Ir3Co2 (I4/mmm) by DFT-HSE06 => DOS within ~0.4 eV of EF 0.557 states/eV per atom, spin polarisation near the Fermi level -7.66 %, highest spin magnetic moment among all atomic sites 2.322 μ_B
TaNb5S6 (P-31m), biaxially strained by +3% in the (0001) plane, cell otherwise fixed by DFT (LDA) => DOS within ~0.4 eV of EF 0.636 states/eV per atom, strain energy 33.99 meV/atom, average of the two in-plane principal stresses (tension taken as positive) 11.46 GPa
GaBi (P4/nmm), in the unit cell of InBi by r2SCAN-L => DOS within ~0.4 eV of EF 0.505 states/eV per atom
pyrochlore Lu2V2O7 (Fd-3m), -2.4% uniaxial strain parallel to [110] by DFT-PBEsol => DOS within ~0.4 eV of EF 0.473 states/eV per atom, spin polarisation near the Fermi level 97.54 %, highest spin magnetic moment among all atomic sites 0.898 μ_B, strain energy 4.667 meV/atom, σ (uniaxial, tension positive) -5.917 GPa [experimental value: unstrained Lu2V2O7 (Fd-3m): ordered moment = 0.97 μB (powder, for V, 5 K, SQUID saturation moment per V)]
Ir2CdAl (Cmmm) by WC => DOS within ~0.4 eV of EF 0.471 states/eV per atom
W4SiGe7 (Imm2) by r2SCAN+SOC => DOS within ~0.4 eV of EF 0.211 states/eV per atom, excess enthalpy over a mechanical mixture of I4/mmm WSi2 and I4/mmm WGe2 10.73 meV/atom
Ag8SeF6 (R-3) by MS1 => DOS within ~0.4 eV of EF 0.220 states/eV per atom
Ti4In (Immm) by DFT (LDA) => DOS within ~0.4 eV of EF 1.368 states/eV per atom
Sc6Co3RuNi2 (I4mm) by DFT-PBEsol => DOS within ~0.4 eV of EF 0.533 states/eV per atom, spin polarisation near the Fermi level 5.22 %, Hill-averaged shear modulus GH 58.72 GPa, Hill Young's modulus EH 152.9 GPa, maximum zone-centre phonon frequency ω_max of the modelled cell 308.4 cm-1, highest spin magnetic moment among all atomic sites 0.417 μ_B
SrCa2LaNi (P4/mmm) by optB86b-vdW => DOS within ~0.4 eV of EF 0.910 states/eV per atom
HfMoSi4C6 (Pmm2) by SCAN => DOS within ~0.4 eV of EF 0.175 states/eV per atom
NiPTe (P3m1) by BEEF-vdW => DOS within ~0.4 eV of EF 0.478 states/eV per atom
SnGeSi4 (P3m1) by sX-LDA => DOS within ~0.4 eV of EF 0.071 states/eV per atom
Mn6Ga2SnSi3 (Cmmm) by DFT-HSE06 (remark: doubtful: it relaxed to a cell whose proportions differ from the given one's by over 8%) => DOS within ~0.4 eV of EF 0.449 states/eV per atom, spin polarisation near the Fermi level -37.98 %, highest spin magnetic moment among all atomic sites 4.191 μ_B
Hf2ZrIr6Pt3 (C2/m), (001)-plane biaxial strain: +0.75% by DFT-r2SCAN => DOS within ~0.4 eV of EF 0.484 states/eV per atom, strain energy 3.306 meV/atom, average of the two in-plane principal stresses (tension taken as positive) 4.452 GPa
MnAlSi (P4/nmm) by DFT-HSE06 => DOS within ~0.4 eV of EF 0.306 states/eV per atom, spin polarisation near the Fermi level -35.76 %, highest spin magnetic moment among all atomic sites 3.593 μ_B
cubic ReO3 (Pm-3m) by DFT-HSE06 => DOS within ~0.4 eV of EF 0.176 states/eV per atom
CeFe2P2 (I4/mmm) by WC => DOS within ~0.4 eV of EF 1.393 states/eV per atom
TiTe (Pnma) by DFT (LDA) => DOS within ~0.4 eV of EF 0.754 states/eV per atom
TaMo3S4Se2Te2 (P3m1) by r2SCAN+D3(BJ) => DOS within ~0.4 eV of EF 0.318 states/eV per atom, Hill-averaged shear modulus GH 31.85 GPa, Hill Young's modulus EH 79.43 GPa, elastic modulus C11 170.9 GPa, elastic modulus C12 62.68 GPa, elastic modulus C13 10.07 GPa
WAlSeS3 (Amm2) by DFT-r2SCAN (remark: doubtful: the cells may differ in a second way, such as a distortion that only some of them made, so their differences needn't come from the stated change) => DOS within ~0.4 eV of EF 0.313 states/eV per atom
Mg2AgZnHg2 (C2/m) by DFT-PBEsol => DOS within ~0.4 eV of EF 0.282 states/eV per atom, maximum zone-centre phonon frequency ω_max of the modelled cell 234.3 cm-1
SrMgAg2In2 (C2/m) by DFT-PBEsol => DOS within ~0.4 eV of EF 0.419 states/eV per atom
Cu3C (R-3c), in the unit cell of Ni3C by DFT-HSE06 => DOS within ~0.4 eV of EF 0.362 states/eV per atom
TiNbRu2 (C2/m) by DFT-r2SCAN => DOS within ~0.4 eV of EF 1.080 states/eV per atom
LaY3Fe4C4 (I4mm) by optB86b-vdW+U => DOS within ~0.4 eV of EF 0.861 states/eV per atom
IrPb2 (Fm-3m) by DFT-r2SCAN => DOS within ~0.4 eV of EF 0.442 states/eV per atom, maximum zone-centre phonon frequency ω_max of the modelled cell 125.0 cm-1
MnCoNi2Te8 (C2/m) by BEEF-vdW (remark: not the ground state) => DOS within ~0.4 eV of EF 0.579 states/eV per atom, spin polarisation near the Fermi level -6.07 %, highest spin magnetic moment among all atomic sites 3.008 μ_B, excess enthalpy over a mechanical mixture of P2/m CoNiTe4 and P2/m MnNiTe4 6.711 meV/atom
TaNbPt2Pd8 (C2/m) by r2SCAN+SOC => DOS within ~0.4 eV of EF 0.603 states/eV per atom
Mg4SrEr (I-4m2) by DFT-PBEsol => DOS within ~0.4 eV of EF 1.540 states/eV per atom, spin polarisation near the Fermi level -51.43 %, highest spin magnetic moment among all atomic sites 2.400 μ_B, excess enthalpy over a mechanical mixture of Fd-3m Mg2Sr and Fd-3m Mg2Er 17.50 meV/atom
Zr3Ti3AgIn (R3) by TM => DOS within ~0.4 eV of EF 1.116 states/eV per atom
Pt4Ni3PdSi4 (I-42m) by DFT-PBEsol => DOS within ~0.4 eV of EF 0.179 states/eV per atom, Hill-averaged shear modulus GH 68.37 GPa, Hill Young's modulus EH 186.5 GPa, maximum zone-centre phonon frequency ω_max of the modelled cell 458.0 cm-1, excess enthalpy over a mechanical mixture of P4/nmm PtNiSi and P4/nmm PtPdSi 12.02 meV/atom, Poisson's ratio (Voigt–Reuss–Hill average) 0.364